{"compound": "ordered SnS0.4Se1.6", "space_group": "P-3m1", "method": "LDA", "theoretical VBM–CBM gap [eV]": 0.35, "experiment": "SnS0.4Se1.6 (alloy, P-3m1): optical gap 1.41 eV (300 K, piezoreflectance)"}
{"compound": "scandium indium gallium oxide ScInGa2O6", "space_group": "R3", "system": "12 GPa", "method": "mBJ", "theoretical VBM–CBM gap [eV]": 5.26}
{"compound": "calcite-type AlBO3", "method": "optB88-vdW", "theoretical VBM–CBM gap [eV]": 5.94}
{"compound": "CdCuGeSiO6", "space_group": "R3", "method": "r²SCAN", "theoretical VBM–CBM gap [eV]": 0.00}